| Crystal | Symmetry | System | Method | Remark | Result | experimental value |
|---|---|---|---|---|---|---|
| Al4 In1 Sb5 | Cm | - | OFR2 | - | hole effective mass (harmonic mean over directions) 0.195 m_0 | - |
| Ag1 K1 Pd1 Sr1 | Amm2 | - | HSE06 | - | calculated band-gap energy 0.0 eV | - |
| chalcopyrite AgGaS2 | I-42d | ε_biax = -4.5% in the (001) plane, all other strains zero | r2SCAN | without LO-TO splitting | ω_max(Γ) 408 cm-1 | unstrained AgGaS2 (I-42d): highest zone-centre phonon = 368.3 cm⁻¹ (E(TO) mode) |
| Ir1 Si1 Ta1 | F-43m | under biaxial strain of -0.75% in the (001) plane | PBEsol | - | volume per atom 17 Å³/atom | unstrained Ir1 Si1 Ta1 (Pnma): volume = 14.64 Å³/atom (diffraction) |
| Cd2 Ge2 P3 Sb1 | C2 | - | PBEsol | without LO-TO splitting | ω_max(Γ) 361 cm-1 | - |
| Mn3 Mo2 Si1 | R-3m | - | SevenNet-l3i5 (machine-learned potential) | - | compression modulus 195 GPa | - |
| As2 In5 Sb3 | C2 | - | PET-OMAD-S (machine-learned potential) | - | ΔH_f -0.1 eV atom⁻¹ | - |
| Al3 B1 Ga1 P5 | R3m | - | GFN1-xTB (tight binding) | - | volume per atom 20 Å³/atom | - |
| Ni2 P2 Y1 | P-3m1 | using the ScNi2P2 cell parameters | PBEsol | - | ρ × λ parallel to the c axis 9.997 10⁻¹⁶ Ω m² | - |
| Hg5 Mg1 S2 Te4 | P3m1 | at 6 GPa | PBEsol | without LO-TO splitting | ω_max(Γ) 397 cm-1 | - |
| Ag3 Pd1 | Pm-3m | - | r2SCAN+SOC | - | ΔH_f -0.1 eV atom⁻¹ | - |
| Au2 Rh1 Y1 | I4/mmm | - | HSE06 | - | average DOS within approximately ±0.2 eV of the Fermi level 0.232 states/eV per atom; ⟨v_F⟩ 6.275 10⁵ m/s | - |
| Y4Ga2Al | R-3m | - | LDA | - | volume per atom 24 Å³/atom | - |
| TaPdS2 | P-6m2 | on the lattice of VPdS2 | HSE06 | - | calculated band-gap energy 0.0 eV | - |
| C3 Lu4 | I-43d | - | PBEsol | without LO-TO splitting | ω_max(Γ) 554 cm-1 | - |
| Cl6 In2 Zr1 | P-3m1 | - | LDA | - | ΔH_f -1.6 eV atom⁻¹ | - |